Simulation summary

With PBE, we obtain for an atomically thin sheet of titanium sulfide TiS2 (same cell size and shape as TiSe2) a theoretical lowest direct bandgap of 0.559 eV. With PBE, we obtain for α-NaS a theoretical lowest direct bandgap of 1.705 eV. Calculations on rhombohedral CaCdF2I2 (R-3m) with HSE06@PBE yield a theoretical lowest direct bandgap of 4.308 eV. With HSE03, we obtain for TiSn2SSe5 (P3m1) (+3% uniaxial strain along [11-20], other dimensions held) a theoretical lowest direct bandgap of 0.767 eV. With HSE06, we obtain for beta-InSe (P63/mmc) (pressurized to 1.5 GPa) a theoretical lowest direct bandgap of 1.138 eV. Experiment gives InSe (P63/mmc) at ambient pressure a band gap of 1.34 eV (single crystal, 17 K, optical absorption edge). With PBE0@PBE, we obtain for monoclinic ordered Ge0.125Si0.875C (Cm) a theoretical lowest direct bandgap of 3.864 eV. Calculations on 3C-SiC (F-43m) with HSE06 yield a theoretical lowest direct bandgap of 5.724 eV. In experiments on it, the smallest direct gap is 6.0 eV (3C, 298 K). Calculations on cubic silver vanadium oxide AgVO3 (Fd-3m) with r2SCAN+D3(BJ) yield a theoretical lowest direct bandgap of 1.290 eV. Calculations on trigonal ordered Mg0.5Zn0.5O (P3m1) ((0001) in-plane biaxial strain of +1%) with GW (G₀W₀@PBE) yield a theoretical lowest direct bandgap of 3.690 eV. In experiments on Mg0.5Zn0.5O (alloy, P63mc), the band gap is 4.5 eV (film). With PBE, we obtain for rhombohedral AgBiSbCl (R3m) (pressurized to 1 GPa) a theoretical lowest direct bandgap of 0.896 eV. Calculations on ferroelectric NaNO2 (under uniaxial strain of +0.8% in the [001] direction) with HSE06@PBE yield a theoretical lowest direct bandgap of 4.567 eV. As measured, unstrained NaNO2 (Imm2) has an optical gap of 3.14 eV (293.15 K, optical absorption edge). With PW91, we obtain for tetragonal ordered Ti0.5Zr0.5O2 (I41/a) a theoretical lowest direct bandgap of 3.211 eV. Experiment gives Ti0.5Zr0.5O2 (alloy, Pbcn) a band gap of 3.65 eV (diffuse reflectance at room temperature). Calculations on Ga2InN3 (R3) (+0.8% uniaxial strain along [0001]) with PBEsol+D3 yield a theoretical lowest direct bandgap of 0.823 eV. With PBE0@PBE, we obtain for CdI2-type PtO2 ((0001) in-plane biaxial strain of +2.4%) a theoretical lowest direct bandgap of 3.971 eV. Calculations on HfZrSiGeO8 (I-4m2) with HSE06@PBE yield a theoretical lowest direct bandgap of 6.590 eV. With PBEsol, we obtain for tetragonal strontium titanium oxide SrTiO3 (P4mm) a theoretical lowest direct bandgap of 2.236 eV. Measurements on SrTiO3 (cubic perovskite, Pm-3m) find a smallest direct gap of 3.77 eV (single crystal, 300 K, spectroscopic ellipsometry). Calculations on tetragonal Y3Si6N11 (P4bm) (pressurized to 1.5 GPa) with HSE06@PBE yield a theoretical lowest direct bandgap of 4.477 eV. Calculations on monoclinic sodium copper sulfide Na2Cu4S3 (C2/m) with HSE06 yield a theoretical lowest direct bandgap of 0.809 eV. Calculations on In2PBr (P-6m2) with HSE06 yield a theoretical lowest direct bandgap of 1.162 eV. Calculations on CuPt-ordered InGaP2 (R3m) with HSE06@PBE yield a theoretical lowest direct bandgap of 1.212 eV. Measurements on it find a band gap of 1.85 eV (CuPt-ordered, 298 K, ordered alloy, smallest gap observed). Calculations on GaB3N3P (Pmm2) with PBE0@PBE yield a theoretical lowest direct bandgap of 3.437 eV. Calculations on an atomically thin sheet of BiSbS3 with PBE yield a theoretical lowest direct bandgap of 1.325 eV. With rev-vdW-DF2, we obtain for orthorhombic Na6Cl5Br (Cmmm) ((010) in-plane biaxial strain of -1%) a theoretical lowest direct bandgap of 4.800 eV. Calculations on tetragonal lithium titanium tungsten oxide Li2TiWO6 (P4/m) with PBEsol yield a theoretical lowest direct bandgap of 1.930 eV.